When Co3 Cu3 Fe2 (P4mm, tetragonal) is calculated with GGA-PBE, the lattice constant a is 3.625 Å, the lattice constant c is 7.039 Å, the density is 8.604 g/cm³, the mean distance to the nearest neighbour is 2.479 Å, the shortest distance from Cu to its first shell of neighbours is 2.519 Å and the longest distance from Cu to its first shell of neighbours is 2.632 Å. We ran GGA-PBE on As1 F6 Rb1 (R-3, rhombohedral) (under uniaxial strain of -0.8% in the [0001] direction) and found that its mean electron effective mass is 1.09 electron masses. We ran PET-OMat-S (machine-learned potential) on Ag1 Cu1 S1 (Cmcm, orthorhombic) and found that its volume is 19 Å³ per atom. Experimentally, it has a volume of 18.00 Å³/atom (diffraction). We ran GGA-PBEsol on β-NbRu and found that its volume is 15 Å³ per atom. When it is measured, the volume is 16.14 Å³/atom (diffraction).